Relaxed structures from a DFT study of interstitial Ni in BaTiO3 (R3m)

They can include metastable forms and reference structures, such as a clean host or a free molecule. Learned potentials proposed many of the starting structures, and made any amorphous part.

A periodic cell (Ba12NiO36Ti12, charge +2), relaxed in r2SCAN with forces of up to 0.40 eV/Å left:
61
Lattice="-5.6797 6.5584 -4.6628 2.8399 8.198 4.6628 5.6797 6.5584 -4.6628" pbc="T T T"
O -1.419 12.235 -6.966
O -2.848 9.749 -6.882
O 2.851 9.838 -6.927
O 1.402 12.254 -6.939
O -0.011 14.65 -6.877
Ti 0.009 13.055 -5.93
Ba 2.839 11.48 -4.656
O 4.232 13.96 -4.677
O -2.853 6.499 -4.551
O 2.845 6.525 -4.584
O -1.405 8.996 -4.58
O 1.402 9.025 -4.606
O 4.267 9.06 -4.564
O -0.018 11.415 -4.595
O -1.476 13.852 -4.574
O 1.46 13.85 -4.578
O 2.8 16.322 -4.572
O -4.284 9.031 -4.54
Ba -0.013 15.99 -4.406
Ti -0.007 9.801 -3.628
Ti 5.673 9.872 -3.61
Ti 2.832 14.745 -3.589
Ti 2.828 5.024 -3.502
Ba 5.683 13.455 -2.594
Ba 2.81 17.996 -2.359
O -1.397 5.737 -2.291
O 1.415 5.72 -2.328
Ba -2.872 8.204 -2.32
O 0.011 8.168 -2.289
Ba 2.865 8.225 -2.317
O -1.5 10.66 -2.263
O 1.488 10.662 -2.261
O -2.881 13.08 -2.253
Ba -0.004 13.067 -2.31
O 2.881 13.085 -2.263
O 4.28 15.636 -2.276
O 4.357 10.709 -2.175
O 6.994 10.701 -2.168
O -1.412 15.534 -2.198
O 1.4 15.53 -2.218
Ti -0.036 6.577 -1.303
Ti 5.67 16.469 -1.256
Ti -2.793 11.523 -1.226
Ti 2.772 11.523 -1.22
Ti -0.005 16.394 -1.202
Ni 5.675 11.493 -1.09
Ba 2.817 4.911 0.002
O 1.457 7.409 -0.001
Ba -0.009 9.874 -0.046
O 4.356 12.241 0.013
O 6.998 12.232 0.013
O 1.434 12.287 0.049
Ba 2.84 14.751 -0.035
Ba 8.5 14.772 -0.014
O 0.004 4.905 0.051
O 2.871 9.782 0.089
O -1.44 12.287 0.054
Ti 2.831 8.193 1.067
Ti -0.02 13.141 1.111
Ba 2.868 11.455 2.312
O 1.401 9.087 2.399

A periodic cell (Ba12NiO36Ti12, charge +4, atomic moments summing to 1.8 μB), relaxed in r2SCAN with forces of up to 0.10 eV/Å left:
61
Lattice="-5.6797 6.5584 -4.6628 2.8399 8.198 4.6628 5.6797 6.5584 -4.6628" pbc="T T T"
O -1.414 12.24 -6.974
O -2.845 9.758 -6.92
O 2.844 9.838 -6.936
O 1.408 12.265 -6.949
O -0.012 14.672 -6.876
Ti 0.027 13.072 -5.901
Ba 2.84 11.484 -4.651
O -2.846 6.496 -4.557
O 2.842 6.471 -4.589
O -4.27 9.022 -4.558
O -1.406 8.998 -4.596
O 1.405 9.02 -4.619
O 4.259 9.04 -4.573
O -0.012 11.418 -4.611
O 1.462 13.845 -4.584
O -1.481 13.852 -4.577
O 2.785 16.334 -4.59
Ba -0.016 15.945 -4.355
Ti -0.004 9.808 -3.646
Ti 5.673 9.819 -3.647
Ti 2.827 14.766 -3.565
Ti -2.854 4.995 -3.498
Ti 2.823 5.059 -3.396
Ba 5.678 13.505 -2.612
O -1.409 5.735 -2.293
O 1.412 5.704 -2.325
Ba -2.864 8.216 -2.318
O 0.006 8.157 -2.295
Ba 2.846 8.227 -2.319
O -1.487 10.655 -2.271
O 1.479 10.659 -2.273
Ba -0.011 13.081 -2.317
O 2.903 13.067 -2.263
O 4.266 15.64 -2.295
Ba 2.817 17.999 -2.347
O -1.41 15.537 -2.19
O 1.417 15.517 -2.224
O 4.411 10.725 -2.14
O 6.948 10.714 -2.138
Ti -0.067 6.621 -1.278
Ti 5.665 16.485 -1.27
Ti -2.702 11.523 -1.193
Ti 2.689 11.525 -1.189
Ti -0.005 16.397 -1.199
Ni 5.68 11.472 -1.103
Ba 2.828 4.919 0.02
O -1.441 7.405 -0.028
O 1.454 7.418 -0.009
Ba -0.002 9.872 -0.033
O 4.411 12.194 -0.045
O 6.948 12.18 -0.045
O -1.454 12.284 0.045
O 1.449 12.287 0.037
Ba 2.845 14.764 -0.032
O 0.003 4.883 0.091
O 2.893 9.796 0.067
Ti 2.819 8.194 1.07
Ba 2.848 11.456 2.317
O 2.771 6.504 2.414
O 1.405 9.091 2.385
Ba 2.819 8.209 4.641

A periodic cell (Ba12NiO36Ti12), relaxed in r2SCAN with forces of up to 0.40 eV/Å left:
61
Lattice="-5.6797 6.5584 -4.6628 2.8399 8.198 4.6628 5.6797 6.5584 -4.6628" pbc="T T T"
Ba -0.009 9.848 -6.954
O -2.833 9.778 -6.872
O 2.853 9.857 -6.904
O -1.409 12.296 -6.92
O 1.391 12.311 -6.905
O -0.007 14.725 -6.896
Ti -0.02 13.127 -5.903
Ti -2.828 8.255 -5.752
Ti 2.812 8.335 -5.814
Ba 5.674 6.564 -4.658
O 2.849 6.512 -4.582
Ba 0.008 6.579 -4.649
O -4.262 8.98 -4.608
O -1.425 9.006 -4.574
O 1.452 9.023 -4.606
O 4.27 8.996 -4.638
O -0.004 11.432 -4.573
Ba 2.83 11.531 -4.646
O -1.434 13.905 -4.567
O 4.235 13.984 -4.601
O 2.814 16.377 -4.571
O 1.41 18.848 -4.551
O -2.836 6.53 -4.547
O 1.453 13.924 -4.545
Ba -0.002 16.161 -4.339
Ti 5.674 9.85 -3.575
Ti -0.018 9.921 -3.463
Ti 2.836 14.795 -3.531
Ba 5.686 13.472 -2.461
O 4.083 10.586 -2.376
Ba 0.025 3.283 -2.322
O 1.409 5.738 -2.272
Ba -2.835 8.182 -2.282
O 0.017 8.166 -2.258
Ba 2.835 8.19 -2.302
O -4.105 10.582 -2.346
O -1.395 10.652 -2.265
O 1.394 10.664 -2.259
Ba -0.001 13.112 -2.279
O 4.266 15.65 -2.26
O -1.384 5.753 -2.241
O -2.868 13.065 -2.226
O 2.879 13.086 -2.231
O -1.427 15.528 -2.223
O 1.436 15.55 -2.205
Ni 5.658 11.159 -1.59
Ti 0.009 6.57 -1.252
Ti -2.886 11.499 -1.193
Ti 2.865 11.506 -1.212
Ba 2.833 4.955 0.016
O 1.454 7.409 0.049
Ba -0.002 9.88 0.006
O 0.008 4.884 0.072
O 2.876 9.813 0.071
O -1.394 12.308 0.09
O 1.407 12.31 0.087
O 4.301 12.279 0.081
Ti 2.837 8.257 1.141
Ti -0.004 13.122 1.105
Ti 5.679 13.14 1.098
O 1.446 9.075 2.359

A periodic cell (Ba12NiO36Ti12, atomic moments summing to 1.9 μB), relaxed in r2SCAN with forces of up to 0.26 eV/Å left:
61
Lattice="-5.6797 6.5584 -4.6628 2.8399 8.198 4.6628 5.6797 6.5584 -4.6628" pbc="T T T"
Ba -0.015 9.831 -6.981
O -2.838 9.763 -6.899
O 2.863 9.832 -6.92
O -1.422 12.269 -6.925
O 1.407 12.265 -6.94
O -0.002 14.677 -6.885
O 1.402 17.211 -6.902
Ti 0.007 13.084 -5.888
Ti -2.83 8.235 -5.801
Ti 2.803 8.294 -5.839
Ba 0.002 6.567 -4.665
Ba 5.671 6.574 -4.653
O -2.838 6.519 -4.564
O 2.852 6.523 -4.598
O -4.275 9.024 -4.563
O -1.424 8.997 -4.596
O 1.437 9.011 -4.624
O 4.277 9.044 -4.578
O 0.002 11.416 -4.593
Ba 2.839 11.504 -4.634
O -1.458 13.869 -4.568
O 1.442 13.863 -4.586
O 2.815 16.349 -4.581
O 1.441 18.859 -4.565
Ba -0.014 16.027 -4.397
Ti -2.849 4.956 -3.518
Ti 2.827 4.983 -3.517
Ti -0.013 9.862 -3.525
Ti 5.67 9.886 -3.549
Ti 2.826 14.786 -3.519
Ba 5.671 13.457 -2.583
Ba 0.021 3.275 -2.319
O -1.393 5.735 -2.294
O 1.432 5.733 -2.294
Ba -2.864 8.214 -2.295
O 0.019 8.174 -2.296
Ba 2.861 8.213 -2.299
O -1.441 10.65 -2.278
O 1.459 10.655 -2.271
O -2.873 13.079 -2.25
Ba -0.004 13.087 -2.286
O 2.888 13.089 -2.264
O 4.266 15.633 -2.284
O 4.306 10.662 -2.242
O -1.424 15.538 -2.212
O 1.424 15.533 -2.233
Ti -0.032 6.598 -1.26
Ti -2.824 11.52 -1.185
Ti 2.804 11.52 -1.188
Ni 5.712 11.533 -1.056
Ba 2.826 4.936 0.023
O -1.43 7.395 -0.027
O 1.457 7.421 0.011
Ba -0.008 9.887 -0.014
O -1.418 12.282 0.049
O 1.435 12.281 0.035
O 0.007 4.9 0.065
O 2.878 9.803 0.08
O 4.271 12.3 0.083
Ti 2.821 8.232 1.134
O 1.441 9.062 2.375

A periodic cell (Ba12NiO36Ti12, charge +1, atomic moments summing to 1 μB), relaxed in r2SCAN with forces of up to 0.46 eV/Å left:
61
Lattice="-5.6797 6.5584 -4.6628 2.8399 8.198 4.6628 5.6797 6.5584 -4.6628" pbc="T T T"
O -2.846 9.758 -6.901
O 2.852 9.833 -6.915
O -1.423 12.26 -6.928
O 1.393 12.263 -6.933
O -0.009 14.666 -6.886
O 1.385 17.22 -6.887
Ti -0.01 13.041 -5.946
Ba 2.837 11.489 -4.664
O 4.219 13.975 -4.664
O -2.848 6.517 -4.56
O 2.842 6.509 -4.593
O -4.283 9.022 -4.566
O -1.406 9.006 -4.586
O 1.409 9.022 -4.601
O 4.271 9.04 -4.576
O -0.01 11.417 -4.59
O -1.475 13.862 -4.566
O 1.459 13.868 -4.569
O 2.797 16.343 -4.578
O 1.435 18.86 -4.565
Ba -0.02 16.018 -4.44
Ti -0.01 9.807 -3.61
Ti 5.668 9.861 -3.588
Ti 2.825 14.752 -3.592
Ba 5.671 13.429 -2.601
O -1.389 5.74 -2.281
O 1.409 5.743 -2.285
Ba -2.866 8.191 -2.324
O 0.007 8.173 -2.29
Ba 2.858 8.2 -2.332
O -1.472 10.661 -2.261
O 1.472 10.66 -2.256
O -2.885 13.078 -2.253
Ba -0.006 13.063 -2.312
O 2.88 13.081 -2.258
O 4.279 15.632 -2.273
Ba 2.822 18.001 -2.346
O 4.296 10.67 -2.224
O -1.411 15.538 -2.208
O 1.401 15.538 -2.228
Ti -0.013 6.56 -1.32
Ti -2.847 11.491 -1.25
Ti 2.825 11.495 -1.247
Ti -0.02 16.393 -1.203
Ti 5.671 16.46 -1.249
Ni 5.688 11.554 -1.03
Ba 2.82 4.91 -0.007
O 1.456 7.418 0.009
Ba -0.008 9.873 -0.046
Ba 2.839 14.752 -0.034
Ba 8.504 14.76 -0.012
O 0 4.891 0.066
O 2.871 9.786 0.088
O -1.404 12.29 0.06
O 1.406 12.294 0.055
O 4.246 12.301 0.094
Ti 2.827 8.191 1.069
Ti -0.016 13.112 1.071
Ti 5.67 13.154 1.099
Ba 2.858 11.459 2.318
O 1.403 9.074 2.397

A periodic cell (Ba12NiO36Ti12, charge +3, atomic moments summing to 0.9 μB), relaxed in r2SCAN with forces of up to 0.25 eV/Å left:
61
Lattice="-5.6797 6.5584 -4.6628 2.8399 8.198 4.6628 5.6797 6.5584 -4.6628" pbc="T T T"
O -1.42 12.228 -6.982
O -2.836 9.748 -6.898
O 2.851 9.839 -6.93
O 1.404 12.257 -6.944
O -0.017 14.655 -6.874
Ti 0.013 13.061 -5.92
Ba 2.835 11.484 -4.65
O -2.85 6.494 -4.553
O 2.851 6.504 -4.587
O -4.269 9.025 -4.551
O -1.402 8.995 -4.585
O 1.408 9.022 -4.613
O 4.267 9.059 -4.56
O -0.015 11.414 -4.602
O -1.477 13.847 -4.573
O 1.456 13.847 -4.584
O 2.793 16.325 -4.574
Ba -0.022 15.961 -4.373
Ti -0.003 9.803 -3.639
Ti 5.692 9.851 -3.637
Ti 2.829 14.758 -3.575
Ti -2.872 4.971 -3.524
Ti 2.797 5.057 -3.443
Ba 5.679 13.499 -2.612
O -1.404 5.734 -2.294
O 1.407 5.713 -2.331
Ba -2.868 8.206 -2.32
O 0.009 8.159 -2.289
Ba 2.857 8.228 -2.318
O -1.488 10.654 -2.273
O 1.493 10.658 -2.263
Ba -0.004 13.065 -2.306
O 2.894 13.07 -2.265
O 4.276 15.642 -2.283
Ba 2.811 18 -2.347
O 6.993 10.694 -2.17
O -2.889 13.075 -2.246
O -1.403 15.532 -2.192
O 1.411 15.516 -2.225
O 4.42 10.732 -2.134
Ti -0.069 6.601 -1.285
Ti 5.672 16.479 -1.258
Ti -2.746 11.516 -1.232
Ti 2.718 11.544 -1.183
Ti -0.003 16.4 -1.203
Ni 5.679 11.476 -1.096
Ba -0.02 0.022 -0.017
Ba 2.823 4.918 -0.001
O -1.445 7.402 -0.023
O 1.455 7.413 -0.004
Ba -0.009 9.876 -0.042
O 4.367 12.225 -0.002
O 6.942 12.186 -0.044
O 1.443 12.286 0.047
Ba 2.839 14.768 -0.036
O -0.001 4.898 0.067
O 2.881 9.783 0.074
O -1.454 12.283 0.053
Ti 2.823 8.196 1.064
Ba 2.867 11.449 2.32
O 1.406 9.091 2.39

A periodic cell (Ba12NiO36Ti12, charge +4, atomic moments summing to 1.8 μB), relaxed in r2SCAN with forces of up to 0.39 eV/Å left:
61
Lattice="-5.6797 6.5584 -4.6628 2.8399 8.198 4.6628 5.6797 6.5584 -4.6628" pbc="T T T"
O 2.706 9.809 -6.889
O -1.462 12.228 -6.898
O 1.353 12.265 -6.918
O -0.006 14.638 -6.912
Ti 0.045 13.048 -5.871
Ti -2.736 8.105 -5.694
Ba 0.331 16.172 -4.88
O -2.917 6.549 -4.621
Ba -0.016 6.507 -4.592
O 2.769 6.498 -4.557
Ba 5.643 6.578 -4.641
O -1.469 9.002 -4.613
O -0.026 11.418 -4.562
Ba 2.793 11.473 -4.607
O 1.47 13.863 -4.572
O 2.907 16.346 -4.576
O 1.348 8.995 -4.544
O 4.218 9.022 -4.489
O 4.257 13.933 -4.52
Ti 2.938 4.995 -3.479
Ti 0.039 9.833 -3.532
Ti 5.663 9.813 -3.537
Ti 2.922 14.701 -3.529
Ba -2.823 8.158 -2.313
Ba 2.845 8.173 -2.283
O -4.182 10.667 -2.254
Ba 0.017 13.101 -2.319
Ba 5.691 13.069 -2.274
Ba 2.822 17.983 -2.309
O 1.342 5.734 -2.208
O -1.467 5.825 -2.198
O -0.029 8.192 -2.226
O 1.427 10.632 -2.219
O 4.227 10.643 -2.152
O -1.433 10.677 -2.245
O -2.824 13.137 -2.243
O 2.855 13.08 -2.188
O 4.227 15.54 -2.209
O 1.329 15.588 -2.236
Ba -0.407 3.486 -2
Ti 2.807 11.466 -1.257
Ti -0.02 6.609 -1.223
Ti -2.77 11.415 -1.224
Ti 5.595 16.333 -1.206
Ba 2.795 4.885 0.03
O 1.353 2.464 0.078
O 1.425 7.419 0.099
O 4.211 7.4 0.112
Ba 0.003 9.824 0.052
O -1.447 12.311 0.076
O 1.339 12.312 0.141
O 7.01 12.288 0.123
O -0.041 4.887 0.184
O 2.94 9.914 0.228
O 4.215 12.119 0.243
Ti -0.095 13.052 1.108
Ti 2.801 8.022 1.171
Ni 4.232 10.635 1.266
O 4.216 9.169 2.309
O 5.489 11.377 2.325
O 1.343 9.054 2.458

A periodic cell (Ba12NiO36Ti12, charge +3, atomic moments summing to 0.9 μB), relaxed in r2SCAN with forces of up to 0.26 eV/Å left:
61
Lattice="-5.6797 6.5584 -4.6628 2.8399 8.198 4.6628 5.6797 6.5584 -4.6628" pbc="T T T"
O -2.734 9.807 -6.959
Ba 0.061 9.832 -6.981
O -1.415 12.319 -6.969
O 1.355 12.323 -6.898
O 2.976 9.925 -6.816
Ti -0.048 13.043 -5.907
O 4.252 9.138 -4.705
Ba -2.832 11.441 -4.677
Ba 0.059 16.364 -4.703
O -2.79 6.54 -4.576
O 2.895 6.589 -4.625
O -1.428 9 -4.593
O 1.347 9.07 -4.57
O -0.107 11.487 -4.616
O 1.402 14.035 -4.567
O 4.206 13.965 -4.567
O 2.84 16.41 -4.598
O 1.443 18.889 -4.619
Ba 2.455 11.698 -4.368
Ti -0.023 9.768 -3.553
Ti 2.871 14.818 -3.588
Ti 5.804 9.73 -3.437
Ba 2.85 8.236 -2.36
Ba 5.679 13.086 -2.353
O 1.39 5.749 -2.272
Ba -2.833 8.139 -2.297
O -0.043 8.163 -2.286
O 5.636 8.209 -2.34
O -1.469 10.649 -2.255
O 4.218 10.686 -2.289
O 7.077 10.654 -2.338
O -2.831 13.07 -2.278
Ba 0.001 13.122 -2.31
O -1.354 15.504 -2.313
O 4.312 15.64 -2.267
O -1.442 5.625 -2.18
O 1.399 10.67 -2.216
O 2.835 13.103 -2.197
O 1.443 15.596 -2.227
Ti 2.869 11.462 -1.253
Ti 0.132 6.613 -1.222
Ti -2.761 11.483 -1.233
Ti 5.734 16.236 -1.2
Ti 0.127 16.36 -1.211
Ni -1.413 4.091 -1.123
O -0.159 4.841 -0.07
O 1.39 2.481 0.04
O 1.394 7.308 0.031
O 4.217 7.362 0.026
O 2.858 9.736 0.033
Ba 0.045 9.818 -0.004
O 4.369 12.312 0.028
Ba 2.896 14.707 0.013
Ba -2.773 14.765 -0.025
O -1.375 12.286 0.071
O 1.42 12.288 0.117
Ti 0.05 13.125 1.043
Ti 2.93 8.146 1.091
Ti 5.789 13.066 1.075
Ba 3.219 11.268 2.072
O 1.407 9.031 2.375

A periodic cell (Ba12NiO36Ti12, charge +2), relaxed in r2SCAN with forces of up to 0.38 eV/Å left:
61
Lattice="-5.6797 6.5584 -4.6628 2.8399 8.198 4.6628 5.6797 6.5584 -4.6628" pbc="T T T"
O -1.449 12.27 -6.959
Ba 0.006 9.767 -6.94
O 2.795 9.763 -6.898
O 1.361 12.27 -6.882
O 0.004 14.695 -6.914
O 1.508 17.144 -6.901
Ti 0.037 13.091 -5.88
Ba -2.824 11.43 -4.664
Ba 0.027 16.367 -4.655
Ba 2.83 21.254 -4.661
O -2.953 6.53 -4.569
O 4.245 8.944 -4.588
O -1.453 9.095 -4.551
Ba 2.848 11.437 -4.633
O -0.026 11.477 -4.571
O 1.46 13.916 -4.564
O -1.409 13.952 -4.599
O 2.877 16.364 -4.554
O 1.35 9.033 -4.54
O 4.254 13.916 -4.535
Ba -0.362 6.736 -4.398
Ti 5.693 9.741 -3.579
Ti 0.018 9.879 -3.555
Ti 2.884 14.686 -3.559
Ba 6.016 12.886 -2.558
O 2.789 3.275 -2.302
O 1.358 5.739 -2.255
Ba 2.818 8.145 -2.327
Ba -2.855 8.174 -2.298
O 4.25 10.64 -2.272
O 1.452 10.691 -2.252
O -2.752 13.112 -2.292
Ba 0.054 13.095 -2.281
O -1.429 15.586 -2.28
O -1.448 5.726 -2.189
O -0.023 8.166 -2.184
O -1.404 10.663 -2.202
O 2.924 13.175 -2.175
O 4.248 15.461 -2.156
O 1.337 15.608 -2.21
Ti 0.013 6.525 -1.228
Ti 2.886 11.329 -1.192
Ti -2.749 11.362 -1.165
Ti -0.064 16.349 -1.239
Ti 5.764 16.383 -1.207
Ni 4.267 13.913 -1.09
Ba 0.043 9.782 0.03
O 2.874 9.871 0.038
O 4.248 12.382 -0.015
O 5.575 14.676 0.015
O 1.368 2.425 0.063
O -0.002 4.8 0.056
O 1.505 7.386 0.051
O -1.441 12.265 0.107
O 1.336 12.321 0.128
O 7.063 12.285 0.073
Ti 2.93 8.099 1.125
Ti -0.045 13.045 1.118
Ti 5.772 13.035 1.197
Ba 2.839 11.477 2.313
O 1.382 9.012 2.409

A periodic cell (Ba12NiO36Ti12, charge +1, atomic moments summing to 1 μB), relaxed in r2SCAN with forces of up to 0.31 eV/Å left:
61
Lattice="-5.6797 6.5584 -4.6628 2.8399 8.198 4.6628 5.6797 6.5584 -4.6628" pbc="T T T"
Ba -0.005 13.095 -9.284
Ba -0.03 9.813 -6.964
O 2.829 9.797 -6.899
O -1.402 12.323 -6.883
O 1.394 12.3 -6.908
O -2.875 9.814 -6.839
O 0.022 14.78 -6.838
O 1.399 17.183 -6.834
Ti 0.025 13.029 -5.852
Ni 1.493 15.542 -5.653
O -1.354 9.024 -4.604
O 1.419 9.042 -4.573
Ba -2.825 11.435 -4.611
O -0.002 11.48 -4.59
Ba 2.851 11.463 -4.643
O 1.404 13.906 -4.554
O 4.2 13.947 -4.563
O 2.817 6.56 -4.535
O -4.273 9.01 -4.516
O 4.297 9.021 -4.53
O 2.852 16.398 -4.527
Ti 0.065 9.79 -3.541
Ti 5.699 9.765 -3.522
Ti 2.852 14.716 -3.526
Ba -2.55 7.99 -2.546
Ba -0.036 3.252 -2.271
O 0.057 8.186 -2.265
Ba 2.862 8.194 -2.269
O 1.395 10.678 -2.258
Ba -0.036 13.119 -2.318
Ba 5.656 13.069 -2.276
O 1.353 15.587 -2.255
O -1.342 5.689 -2.22
O 1.425 5.747 -2.19
O -1.478 10.652 -2.232
O 4.171 10.692 -2.192
O -2.885 13.069 -2.205
O 2.797 13.108 -2.234
O -1.451 15.578 -2.176
O 4.253 15.56 -2.22
Ti 0.065 6.46 -1.163
Ti -2.824 11.444 -1.209
Ti 2.765 11.491 -1.24
Ti -0.002 16.366 -1.219
Ti 5.658 16.358 -1.223
Ba -0.023 9.785 0.011
Ba 2.844 14.725 0.009
O 0.01 4.898 0.117
O 1.388 7.35 0.129
O 4.175 7.401 0.144
O 2.718 9.795 0.132
O -1.427 12.269 0.099
O 1.364 12.268 0.088
O 7.022 12.315 0.14
O 4.215 12.376 0.138
O -0.001 14.663 0.064
Ba 5.304 10.01 0.249
Ti 2.776 8.142 1.136
Ti -0.023 13.023 1.091
Ti 5.677 13.155 1.129
O 1.355 8.998 2.466

A periodic cell (Ba12NiO36Ti12), relaxed in r2SCAN with forces of up to 0.38 eV/Å left:
61
Lattice="-5.6797 6.5584 -4.6628 2.8399 8.198 4.6628 5.6797 6.5584 -4.6628" pbc="T T T"
Ba 0.016 9.871 -6.979
O -2.817 9.849 -6.883
O 2.859 9.81 -6.851
O 1.391 12.32 -6.884
O 0.32 14.96 -6.675
Ti 0.076 13.13 -5.794
O -2.828 6.514 -4.563
O 2.736 6.52 -4.627
Ba -0.019 6.573 -4.635
O -1.449 9.05 -4.583
O 1.326 9.06 -4.555
Ba 2.826 11.438 -4.603
O -0.063 11.482 -4.59
O 4.217 13.953 -4.551
O 2.805 16.384 -4.6
O 4.214 8.89 -4.495
O 1.449 13.899 -4.489
Ti -0.061 9.843 -3.558
Ti 5.73 9.785 -3.46
Ti 2.85 14.766 -3.529
Ni 4.734 7.636 -2.997
Ba 0.01 3.258 -2.285
O 4.213 5.838 -2.342
Ba -2.782 8.174 -2.312
O -1.46 10.684 -2.254
O -2.804 13.095 -2.297
Ba 0.031 13.114 -2.305
Ba 5.674 13.12 -2.317
O -1.374 15.616 -2.269
O 4.256 15.611 -2.261
O -1.439 5.735 -2.226
O 1.339 5.775 -2.237
O -0.092 8.217 -2.239
Ba 2.49 8.306 -2.184
O 1.403 10.735 -2.224
O 4.222 10.681 -2.221
O 2.855 13.125 -2.196
O 1.404 15.621 -2.233
Ti -0.062 6.464 -1.168
Ti -2.852 11.432 -1.244
Ti 2.863 11.511 -1.194
Ti 0.029 16.444 -1.226
Ti 5.699 16.37 -1.212
Ba -2.666 14.614 -0.21
Ba 2.819 4.956 -0.017
Ba -0.035 9.85 0.039
O 1.388 2.48 0.091
O -0.058 4.927 0.051
O 1.417 7.397 0.114
O 4.237 7.427 0.067
O 2.804 9.828 0.103
Ba 5.661 9.899 0.082
O -1.38 12.281 0.107
O 1.401 12.311 0.131
O 4.253 12.299 0.115
O 7.071 12.338 0.063
Ti 2.85 8.185 1.087
Ti 0.025 13.106 1.128
Ti 5.698 13.175 1.089
O 1.451 4.201 2.37
O 1.386 9.023 2.425

A periodic cell (Ba26NiO78Ti26, charge +2), relaxed in r2SCAN:
131
Lattice="-2.8399 11.4772 -4.6628 -8.5196 -1.6396 -9.3255 -5.6797 6.5584 9.3255" pbc="T T T"
Ba -11.354 9.832 -13.952
O -9.92 4.135 -11.555
O -9.936 9.023 -11.552
Ti -11.33 9.828 -10.567
Ba -8.49 8.198 -9.318
O -8.508 3.24 -9.226
O -9.911 5.758 -9.228
O -11.324 8.174 -9.219
O -9.939 10.646 -9.208
O -12.809 10.656 -9.203
O -7.159 10.694 -9.186
O -14.18 13.082 -9.209
Ti -11.275 6.574 -8.255
Ti -8.492 1.625 -8.232
Ti -8.568 11.433 -8.2
Ba -8.505 4.916 -6.993
Ba -11.351 9.825 -6.971
Ba -5.69 9.86 -6.976
O -8.493 -0.037 -6.879
O -9.913 2.443 -6.874
O -7.082 2.483 -6.9
O -11.278 4.858 -6.892
O -5.689 4.928 -6.911
O -12.798 7.371 -6.887
O -9.912 7.382 -6.898
O -7.123 7.406 -6.898
O -8.542 9.808 -6.882
O -12.771 12.283 -6.87
O -9.989 12.282 -6.864
Ti -11.269 3.225 -5.887
Ti -5.719 3.29 -5.91
Ti -8.503 8.183 -5.902
Ti -11.367 13.102 -5.895
Ba -11.333 6.529 -4.656
Ba -5.691 6.569 -4.66
Ba -8.508 1.618 -4.634
O -7.139 4.122 -4.566
O -8.529 6.529 -4.563
O -12.796 8.968 -4.559
O -7.081 9.031 -4.56
O -4.279 9.041 -4.569
Ba -8.523 11.444 -4.642
Ba -14.193 11.472 -4.641
O -15.587 13.964 -4.574
O -5.771 1.62 -4.53
O -9.913 4.091 -4.545
O -4.282 4.198 -4.532
O -9.986 9.01 -4.541
O -11.379 11.406 -4.536
O -5.678 11.448 -4.529
O -12.793 13.944 -4.547
O -9.914 13.902 -4.545
Ti -8.508 4.916 -3.574
Ti -5.668 9.826 -3.572
Ti -14.203 14.75 -3.585
Ti -2.841 4.978 -3.547
Ti -11.338 9.827 -3.539
Ba -11.324 3.252 -2.305
Ba -5.719 3.29 -2.28
O -12.788 5.743 -2.265
Ba -14.228 8.185 -2.307
Ba -8.511 8.187 -2.321
Ba -2.825 8.216 -2.317
Ba -11.355 13.084 -2.319
Ba -5.654 13.088 -2.298
O -4.271 0.834 -2.156
O -8.517 3.237 -2.212
O -2.868 3.273 -2.157
O -9.972 5.745 -2.211
O -7.08 5.751 -2.241
O -4.273 5.777 -2.238
O -11.362 8.145 -2.203
O -5.682 8.172 -2.242
O -12.802 10.646 -2.226
O -9.919 10.639 -2.208
O -7.126 10.653 -2.203
O -4.222 10.656 -2.214
O -14.176 13.09 -2.232
O -8.522 13.066 -2.217
O -12.714 15.635 -2.233
Ti -5.67 6.564 -1.282
Ti -2.837 1.622 -1.163
Ti -11.329 6.552 -1.21
Ti -14.184 11.475 -1.248
Ti -8.495 11.462 -1.229
Ba -8.49 4.896 0.024
Ba -2.792 4.892 -0.007
O -4.164 7.403 0.049
Ba -11.351 9.817 0.019
Ba -5.644 9.816 0.02
Ba -8.481 14.736 0.009
O -4.271 2.425 0.147
O -1.389 2.459 0.133
O -5.656 4.815 0.053
O -11.356 4.891 0.095
O -12.787 7.37 0.109
O -9.893 7.356 0.138
O -7.092 7.371 0.112
O -12.725 12.326 0.094
O -9.958 12.309 0.118
O -7.077 12.299 0.115
O -11.323 14.781 0.088
O -8.488 9.79 0.155
Ti -5.668 3.201 1.089
Ti -8.48 8.173 1.093
Ti -11.339 13.067 1.111
Ti -5.666 13.098 1.092
Ba -5.339 6.359 2.088
O -7.093 4.102 2.436
O -4.167 4.058 2.446
Ba -11.336 6.558 2.379
Ba -8.513 11.443 2.371
O -5.71 11.4 2.442
O -9.907 13.959 2.434
O -7.132 13.954 2.444
O -8.535 16.4 2.388
O -8.41 6.603 2.538
O -7.094 8.894 2.536
O -9.994 9.049 2.482
Ti -8.522 14.707 3.44
Ti -8.483 4.812 3.472
Ti -5.584 9.848 3.474
Ni -7.067 7.355 3.615
O -7.091 5.841 4.716
O -5.772 8.141 4.718
O -4.284 5.751 4.781
O -7.171 10.692 4.8
O -8.516 13.142 4.755
Ba -8.877 8.4 4.981
Ti -5.578 6.487 5.88
O -7.151 7.4 7.137
